Q: What does WC give for YAl2N3 (P-3m1) (on the lattice of YSc2N3)?
A: The calculated minimum direct energy gap is 1.733 eV.

Task: estimate the revTPSS result for Mg2Cd3Te5 (R3m) (-1% uniaxial strain along [0001]).
Answer: calculated minimum direct energy gap 1.389 eV
In the lab, Cd0.6Mg0.4Te (alloy, F-43m) shows a band gap of 2.35 eV (film, 5 K).

Task: estimate the mBJ result for Ga3AlIn2N6 (P31m) (+3% uniaxial strain along [1-100]).
Answer: calculated minimum direct energy gap 2.266 eV

Q: What does DFT (PBEsol) give for InAlS3 (R3c)?
A: The calculated minimum direct energy gap is 1.724 eV.

Task: estimate the DFT (r2SCAN) result for strontium titanate (SrTiO3) (Amm2) (at 6 GPa).
Answer: calculated minimum direct energy gap 2.843 eV
Experimentally, SrTiO3 (Pm-3m) at ambient pressure has a smallest direct gap of 3.74 eV (photoelectrolysis quantum efficiency).

Q: What does DFT (PBE) give for InGa3Al2As6 (C2) (+5.4% shear strain between [001] and [010])?
A: The calculated minimum direct energy gap is 0.337 eV.

Task: estimate the DFT (r2SCAN) result for Mg8S4Se3Te (P3m1).
Answer: calculated minimum direct energy gap 1.911 eV

Q: What does HSEsol give for cubic rubidium calcium fluoride?
A: The calculated minimum direct energy gap is 8.693 eV.
Measurements on it find a band gap of 10.9 eV.

Task: estimate the hybrid DFT (HSE06) result for Sc4AlN5 (I4/mmm) (at 10 GPa).
Answer: calculated minimum direct energy gap 1.011 eV

Q: What does hybrid DFT (HSE06) give for titanium orthosilicate (TiSiO4) (P2) (+3% uniaxial strain along [001])?
A: The calculated minimum direct energy gap is 5.714 eV.

Q: What does vdW-DF-C09 give for AlGaHfMoO8 (Cm) (-2.4% biaxial strain in the (010) plane)?
A: The calculated minimum direct energy gap is 1.842 eV.

Task: estimate the HSE06@PBE result for yttrium chloride (YCl3) (P6_3/m) (-1.6% uniaxial strain along [0001]).
Answer: calculated minimum direct energy gap 5.355 eV